DFT results

In3Sn (I4/mmm) | PBEsol | volume 25.9 Å³/atom
NiMo (P4/mmm, No. 123) | revPBE | volume 13.4 Å³/atom
Li2VNbO6 (R3, No. 146) | PET-MAD-S 1.6 (machine-learned potential) | volume 10.0 Å³/atom
TiTaW2N4 (P3m1, No. 156), at a pressure of 1.5 GPa | PBE | volume 12.2 Å³/atom
NiSb (F-43m, No. 216) | LDA | volume 21.6 Å³/atom; vs experiment: NiSb (P63/mmc): volume = 17.28 Å³/atom (diffraction)
MnFeSi (P6_3/mmc, No. 194) | PBEsol | volume 11.1 Å³/atom
NaLiSe2 (P-6m2) | LDA | volume 20.9 Å³/atom
ordered Sn0.5Si0.5O2 (F-43m, No. 216) | PBE | volume 22.9 Å³/atom
CaAl2Si2-type BaCd2As2 | PBE | volume 28.3 Å³/atom
ZrNbN2 (P4/mmm, No. 123) | rev-vdW-DF2 | volume 11.3 Å³/atom
MgTiO3 (C2/c, No. 15) | MACE-MPA-0 (machine-learned potential) | volume 12.9 Å³/atom; vs experiment: MgTiO3 (R-3): volume = 10.25 Å³/atom (diffraction)
Mg6Zn2CN (P4/mmm), -0.8% biaxial strain in the (100) plane | PET-OMat-S (machine-learned potential) | volume 16.2 Å³/atom